RbYCrO4 (P4/nmm, tetragonal)
functional: r²SCAN
largest local magnetic moment (spin contribution): 1.980 Bohr magnetons

rutile VO2 (P42/mnm)
functional: LDA
net magnetic moment μ: 0.29 μ_B/atom

WZrSe4 (P-6m2, hexagonal)
functional: optB88-vdW
remark: without LO-TO splitting
highest phonon wavenumber at q = 0 (without LO–TO splitting): 280 cm⁻¹

YZnPO (R-3m, rhombohedral), -0.8% biaxial strain in the (10-10) plane
functional: GGA-PBEsol
a: 3.857 angstrom
lattice parameter c: 29.75 angstrom
volumetric mass density: 5.269 g/cm^3
mean distance to the closest neighbouring atom: 2.287 angstrom
shortest Y–neighbor distance in the first coordination shell: 2.228 angstrom
maximum first-shell bond length around yttrium: 2.293 angstrom
experiment: unstrained YZnPO (R-3m): a = 3.883 Å

TaW2MoSe8 (Pmm2, orthorhombic), +2% biaxial strain in the (010) plane, other dimensions held
functional: GFN1-xTB (tight binding)
average DOS within approximately ±0.4 eV of the Fermi level: 0.289 states/eV per atom
elastic strain energy: 8.577 meV atom⁻¹
half-trace of the in-plane stress tensor (compression negative): 3.520 GPa

BaCaMn2O6 (Fm-3m, cubic)
functional: GGA-PBEsol
remark: not the ground state; doubtful
average DOS within approximately ±0.2 eV of the Fermi level: 0.327 states/eV per atom
spin polarization near EF: 99.04 %

alpha-calcium fluoride, +2% biaxial strain in the (001) plane
functional: GGA-PBE
lowest ω_opt(Γ) (< 0 if imaginary): 209.2 cm⁻¹

sodium scandium tetrafluoride (P-6, hexagonal), -1% biaxial strain in the (11-20) plane
functional: PET-OMat-S (machine-learned potential)
elastic strain energy: 0.887 meV atom⁻¹
half-trace of the in-plane stress tensor (compression negative): -1.302 GPa

HfSi5C6 (P3m1, trigonal)
functional: LDA
computed minimum direct energy gap: 1.132 eV

monoclinic HfO2 (P21/c), at 3 GPa
functional: GLLB-SC
electron effective mass: 1.30 mₑ

alpha-Ti (P63/mmc)
functional: PET-OMat-S (machine-learned potential)
atomic volume: 17.3 Å^3/atom
experiment: volume = 17.66 Å³/atom (diffraction)

CdI2-type FeBr2 (P-3m1)
functional: rev-vdW-DF2
average DOS within approximately ±0.2 eV of the Fermi level: 0.943 states/eV per atom
⟨vF⟩: 1.234 10⁵ m/s
spin polarization near EF: -100 %
polycrystalline shear modulus in the Voigt-Reuss-Hill approximation: 12.81 GPa
Hill-averaged Young's modulus: 32.61 GPa
elastic stiffness constant C11: 65.85 GPa